Calculated properties

As measured, bulk TiO2 (rutile, P42/mnm) has a smallest direct gap of 3.2 eV. The (001) face of rutile (titanium dioxide) (slab thickness = 11.7 Å) was studied in DFT-LDA, where its theoretical lowest direct band-gap energy E_dir equals 2.365 eV.

Within DFT (PBE), a neutral interstitial oxygen atom in iron in I4/mmm, #139 (simulation box of 32 atoms) (remark: doubtful: the result may have an error that comes from the set-up or the analysis) is found to have an electronic density of states near the Fermi level (within about 0.4 eV) of 1.279 states/eV per atom.

Within DFT (PBEsol), Cd2TeS in P-4m2 is found to have a density ρ of 5.458 g/cm^3, a mean nearest-neighbour distance of 2.620 Å, a mean bond length at the S site for 4-fold coordination of 2.567 Å and a mean bond length at the Te site for 4-fold coordination of 2.777 Å.

AlGaP2 in P-4m2, #115 was studied in r2SCAN meta-GGA, where its volume per atom equals 20 A^3/atom.

NbReSi in P-62m, #189 was studied in r2SCAN meta-GGA, where its electronic density of states near the Fermi level (within about 0.2 eV) equals 0.643 states/eV per atom.

Within DFT-LDA, ZrTi2N3 (110) in I4/mmm, #139 (slab thickness = 6.6 Å) is found to have a WF of 3.1 eV.

Within DFT (PBEsol), IrGa3 (100) in P42/mnm, #136 (slab thickness = 6.5 Å) is found to have a WF of 4.3 eV.

A sheet of TeSeO6 in C2 (1 layer) was studied in DFT-LDA, where its theoretical VBM–CBM gap equals 2.6 eV.

A neutral vacancy on the silicon sublattice (site 2 of 5) in SnSi7 in Cmm2, #35 (24-atom supercell, Sn-rich conditions) was studied in DFT-LDA (remark: doubtful: it includes the strain energy of another functional's geometry), where its formation enthalpy equals 2.3 eV.

In experiments on PtSi (Pnma), the formation enthalpy is -120 kJ/mol, or -0.62 eV/atom (298.15 K). Within r²SCAN+rVV10, orthorhombic platinum silicide in Pnma, #62 (remark: doubtful: it includes the strain energy of another functional's geometry) is found to have a formation energy from the elements of -0.7 eV per atom.

titanium orthosilicate in P21, #4 was studied in HSE06 hybrid DFT, where its theoretical lowest direct band-gap energy E_dir equals 5.827 eV.

Within DFT (PBE), CsRb (110) in Pm-3m, #221 (slab thickness = 12.2 Å) is found to have a mean nearest-neighbour distance of 5.064 Å, an extent of the slab's atomic coordinates along the surface normal of 8.417 Å and a minimum atomic pair distance r_min of 5.018 Å.

In experiments on Fe2O3 (R-3c), the volume is 10.06 Å³/atom (diffraction). Within DFT (PBEsol), ferric oxide in R-3c, #167 is found to have a volume per atom of 9 A^3/atom.

Within GFN1-xTB (tight binding), CSi5 in C2/m, #12 is found to have an electronic density of states near the Fermi level (within about 0.4 eV) of 0.140 states/eV per atom, a polycrystalline shear modulus in the Voigt-Reuss-Hill approximation of 54.71 GPa, a Hill Young's modulus EH of 141.3 GPa, a ν (Hill average) of 0.291, an empirically predicted hardness HV of 8.261 GPa and a polycrystalline longitudinal sound velocity of 8.825 km/s.

Within r2SCAN meta-GGA, HfZr2N3 in I4/mmm is found to have an electronic density of states near the Fermi level (within about 0.4 eV) of 0.312 states/eV per atom.

A neutral vacancy on the niobium sublattice in HfNbCN in P3m1, #156 (36-atom cell, μi = μi(pure element)) was studied in WC (remark: doubtful: it includes the strain energy of another functional's geometry), where its formation enthalpy equals 5.8 eV.

Cd2TeSe in P-4m2, #115 was studied in DFT (PBEsol), where its theoretical VBM–CBM gap equals 0.4 eV.

Within r2SCAN meta-GGA, MgCd2SeTe2 (11-20) in P3m1, #156 (slab thickness = 6.7 Å) is found to have a mean nearest-neighbour distance of 2.673 Å, an extent of the slab's atomic coordinates along the surface normal of 5.083 Å and a minimum atomic pair distance r_min of 2.516 Å.

Within DFT-LDA, MgBeO2 (11-20) in P3m1, #156 (slab thickness = 13.5 Å) (remark: doubtful: it includes the strain energy of another functional's geometry) is found to have a surface energy σ of 1.0 J/m2.

In the lab, WSSe (P3m1) shows an optical gap of 1.84 eV (film, 1 layer, photoluminescence band centre). WSSe in P-6m2, #187 was studied in r²SCAN+rVV10, where its theoretical maximum gap around the Fermi energy equals 0.300 eV and its theoretical highest occupied to lowest unoccupied eigenvalue gap equals 0.300 eV.

Neutral antisite molybdenum on the tungsten sublattice (next to 6 S) in W2Mo2S7Te in P3m1, #156 (36-atom cell, μi = μi(pure element)) was studied in r²SCAN+D3(BJ), where its formation enthalpy equals -0.2 eV.

Experimentally, InSe (layered, R3m) has an electron affinity of 4.45 eV (few layers). A sheet of γ-indium monoselenide (1 layer thick) was studied in MS2, where its E_vac − E_CBM equals 4.2 eV.

Within r2SCAN meta-GGA, a nitrogen-for-oxygen substitution (site 2 of 2) in ScAl3O6 in R3, #146 (N doping level: 8.33%) (remark: doubtful) is found to have a maximum local spin moment of 0.548 Bohr magnetons.

Within DFT (PBEsol), the (001) surface of HfTa2Si6 in C222 (6.6 Å film) is found to have a mean nearest-neighbour distance of 2.582 Å, an extent of the slab's atomic coordinates along the surface normal of 4.543 Å and a minimum atomic pair distance r_min of 2.540 Å.

Within DFT-LDA, LaNiSi (110) in I41md, #109 (slab thickness = 4.4 Å) is found to have an electronic density of states near the Fermi level (within about 0.2 eV) of 0.877 states/eV per atom.

CoRu3 in Pm-3m, #221 was studied in r2SCAN meta-GGA (remark: doubtful: it includes the strain energy of another functional's geometry), where its mixing enthalpy (reference states: Co and Ru, both in space group Fm-3m) equals 141.9 meV atom⁻¹.

Experimentally, HfN (Fm-3m) has a formation enthalpy of -1.914 eV/atom (NaCl type). Within SevenNet-0 (machine-learned potential), rocksalt hafnium nitride is found to have a formation energy from the elements of -1.8 eV per atom.

Within HSE03, Mn substituting for Cd (site 3 of 5) in Cd5S4Se in Cm (1 in 15) is found to have a theoretical maximum gap around the Fermi energy of 1.633 eV, a theoretical highest occupied to lowest unoccupied eigenvalue gap of 1.633 eV, a net spin magnetisation per cell of 5 Bohr magnetons and a maximum local spin moment of 4.410 Bohr magnetons.

TaNbC2 (11-20) in P-6m2, #187 (slab thickness = 5.5 Å) was studied in r2SCAN meta-GGA, where its electronic density of states near the Fermi level (within about 0.2 eV) equals 0.234 states/eV per atom.

Pb substituting for In (site 2 of 2) in In2Ga3As5 in Cm (1 in 6) was studied in revPBE (remark: doubtful: it includes the strain energy of another functional's geometry), where its substitution energy equals 1.1 eV.

CdZnO2 in Pmm2, #25 (+1% biaxial strain in the (100) plane, indexed on the ordered cell) was studied in DFT (PBE), where its lattice constant a equals 3.368 Å, its cell length b equals 3.458 Å and its length of lattice vector c equals 5.018 Å.

The (11-20) surface of BaSrO2 in R-3m (7.6 Å film) was studied in r2SCAN meta-GGA, where its ionisation energy equals 3.0 eV.